Computed values

With BEEF-vdW, we obtain for AgCdSn (I4mm) a density of states within about 0.2 eV of the Fermi energy of 0.393 states/eV per atom.

With r²SCAN+SOC, we obtain for Ti4PdAg (Cmmm) a density of states within about 0.2 eV of the Fermi energy of 0.520 states/eV per atom.

With vdW-DF2, we obtain for K2RuClBr5 (I4mm) a density of states within about 0.2 eV of the Fermi energy of 0.622 states/eV per atom, a spin polarisation in the vicinity of the Fermi level of -99.75 % and a highest spin moment of any atom of 1.387 Bohr magnetons.

With HSE06, we obtain for Ru5Cu (P-62m) a density of states within about 0.2 eV of the Fermi energy of 0.649 states/eV per atom, a VRH shear modulus G of 147.8 GPa, a Young's modulus (Voigt–Reuss–Hill average) of 384.8 GPa, an elastic modulus C11 of 554.9 GPa, an elastic modulus C12 of 224.8 GPa and an elastic modulus C13 of 186.0 GPa.

With LDA, we obtain for α-tin monoxide (P4/nmm) a density of states within about 0.2 eV of the Fermi energy of 0.075 states/eV per atom.

Calculations on In4BSb5 (Imm2) with r²SCAN+SOC yield a density of states within about 0.2 eV of the Fermi energy of 0.038 states/eV per atom.

Calculations on Mo3RhPt2 (P4/mmm) (with the lattice vectors of Ta3RhPt2) with WC yield a density of states within about 0.2 eV of the Fermi energy of 0.954 states/eV per atom.

Calculations on TiTaPtAl3 (Amm2) with HSE06 yield a density of states within about 0.2 eV of the Fermi energy of 0.289 states/eV per atom.

With AM05, we obtain for Li2CdIn (F-43m) (with the lattice vectors of Li2IrIn) a density of states within about 0.2 eV of the Fermi energy of 0.210 states/eV per atom and an average Fermi velocity of 12.20 10⁵ m/s.

With HSE06, we obtain for CaCoSn (P4/nmm) a density of states within about 0.2 eV of the Fermi energy of 0.366 states/eV per atom, a spin polarisation in the vicinity of the Fermi level of 5.84 %, a VRH shear modulus G of 29.89 GPa, a Young's modulus (Voigt–Reuss–Hill average) of 74.95 GPa, an elastic modulus C11 of 120.0 GPa and an elastic modulus C12 of 11.70 GPa.

Calculations on Ti2TaIr (P4_2/mmc) with HSE06 yield a density of states within about 0.2 eV of the Fermi energy of 0.749 states/eV per atom.

With PBEsol+SOC, we obtain for Co4Al3Si (P4/mmm) a density of states within about 0.2 eV of the Fermi energy of 0.518 states/eV per atom, a highest spin moment of any atom of 0.444 Bohr magnetons and a maximum magnitude of the site-projected orbital moment of 0.013 Bohr magnetons.

Calculations on ordered Sr0.25Ca0.75Ge (Cm) (ε_[100] = +1%, uniaxial) with HSE06 yield a density of states within about 0.2 eV of the Fermi energy of 0.302 states/eV per atom, an energy difference ΔE with respect to the unstrained lattice of 0.538 meV atom⁻¹ and a σ_uniaxial (tensile > 0) of 0.745 GPa.

Calculations on Hf2AuCu (P4/mmm) with rMS-RPBEl yield a density of states within about 0.2 eV of the Fermi energy of 1.063 states/eV per atom and an average Fermi velocity of 2.855 10⁵ m/s.

With LDA, we obtain for CsVS2 (C2/c) a density of states within about 0.2 eV of the Fermi energy of 0.663 states/eV per atom, a spin polarisation in the vicinity of the Fermi level of -60.33 % and a highest spin moment of any atom of 0.465 Bohr magnetons.

With mBEEF, we obtain for Al4Si (I4/m) a density of states within about 0.2 eV of the Fermi energy of 0.374 states/eV per atom.

With LDA, we obtain for Zr4PtCu (I422) a density of states within about 0.2 eV of the Fermi energy of 1.005 states/eV per atom.

With WC, we obtain for Y3PdZn2 (P-3m1) a density of states within about 0.2 eV of the Fermi energy of 0.585 states/eV per atom.

Calculations on L12 CoPt3 (-3% isotropic strain within the (001) plane) with PBEsol yield a density of states within about 0.2 eV of the Fermi energy of 1.332 states/eV per atom, an average Fermi velocity of 3.278 10⁵ m/s, a spin polarisation in the vicinity of the Fermi level of -39.61 %, a highest spin moment of any atom of 1.882 Bohr magnetons, an energy difference ΔE with respect to the unstrained lattice of 30.58 meV atom⁻¹ and a direction-averaged in-plane stress σip (positive for tension) of -12.44 GPa. Experimentally, unstrained CoPt3 (Pm-3m) has an ordered moment of 1.64 μB (for Co, polarized neutron diffraction).

With PBEsol, we obtain for CaIrAl3 (I4mm) a density of states within about 0.2 eV of the Fermi energy of 0.540 states/eV per atom, a direction-averaged Drude plasma frequency of 5.495 eV, an unscreened plasma energy in the basal plane of 5.707 eV, an intraband plasma frequency ωp (E ∥ c) of 5.042 eV, a (ρλ)_avg over directions of 10.44 10⁻¹⁶ Ω m² and an ab-plane ρ × λ of 9.699 10⁻¹⁶ Ω m².

Calculations on Nb3AlC2N2 (P3m1) with HISS+SOC yield a density of states within about 0.2 eV of the Fermi energy of 0.343 states/eV per atom.

Calculations on ScAu4Sn (P6/mmm) (with the lattice vectors of YAu4Sn) with HSE06 (remark: doubtful: the k-mesh, or the interpolation on it, may be too coarse) yield a density of states within about 0.2 eV of the Fermi energy of 0.354 states/eV per atom.

With optB88-vdW, we obtain for Ga3AlN3As (P3m1) (shear strain of +2.4% between the [1-100] and [11-20] directions) a density of states within about 0.2 eV of the Fermi energy of 0.129 states/eV per atom.

Calculations on Mo2Ga2C (P6_3/mmc) with LDA+SOC yield a density of states within about 0.2 eV of the Fermi energy of 0.423 states/eV per atom.

With HSE06, we obtain for TaCu2In (Fm-3m) (+2% isotropic strain within the (110) plane) a density of states within about 0.2 eV of the Fermi energy of 0.369 states/eV per atom, an average Fermi velocity of 4.497 10⁵ m/s, an energy difference ΔE with respect to the unstrained lattice of 8.932 meV atom⁻¹ and a direction-averaged in-plane stress σip (positive for tension) of 4.407 GPa.

With vdW-DF, we obtain for Ni6Zn2N (P4/mmm) a density of states within about 0.2 eV of the Fermi energy of 0.716 states/eV per atom.

Calculations on P2O2Se (I4/mmm) with r2SCAN yield a density of states within about 0.2 eV of the Fermi energy of 0.115 states/eV per atom.

With LDA, we obtain for SrAgPt2Sn (I-4m2) (with the lattice vectors of SrMgPt2Sn) a density of states within about 0.2 eV of the Fermi energy of 0.480 states/eV per atom.

With BEEF-vdW, we obtain for BaInGe (P3m1) a density of states within about 0.2 eV of the Fermi energy of 0.475 states/eV per atom and an average Fermi velocity of 5.367 10⁵ m/s.

With TPSS, we obtain for Ni2Al (Fd-3m) (with the lattice vectors of Ni2In) a density of states within about 0.2 eV of the Fermi energy of 1.282 states/eV per atom and a highest spin moment of any atom of 0.000 Bohr magnetons.

With M06-SX, we obtain for barium disilicide (P6/mmm) a density of states within about 0.2 eV of the Fermi energy of 0.418 states/eV per atom and an average Fermi velocity of 7.946 10⁵ m/s.

With HSE06, we obtain for TaNbRu3Co3 (P4mm) a density of states within about 0.2 eV of the Fermi energy of 0.587 states/eV per atom.